DFT results

DFT-r2SCAN predicts that Rh<sub>3</sub>Zn<sub>2</sub>Sb (rhodium zinc antimonide) in No. 164 (uniaxial strain ε = +3% along [11-20]) has an average transverse strain of -0.925 %. PET-OMAD-S (machine-learned potential) predicts that In2Ga2AsSb3 in P-4m2 (on the lattice of In2Al2AsSb3) has a lowest zone-center optical phonon frequency (negative if imaginary) of 42.62 cm-1. DFT-r2SCAN predicts that BaPdLiGa intermetallic in No. 160 has a ρ of 5.422 g cm⁻³, a mean nearest-neighbour (NN) spacing of 2.731 angstrom, a unit-cell edge length a of 4.484 angstrom, a c-axis length of 16.91 angstrom and an average nearest-neighbor distance at the 6-coordinate Li site of 2.671 angstrom. HISS gives Cu<sub>3</sub>SbSe<sub>4</sub> in No. 121 (remark: doubtful) a calculated band-gap energy of 0.26 eV. As measured, Cu3SbSe4 (I-42m) has a band gap of 0.31 eV.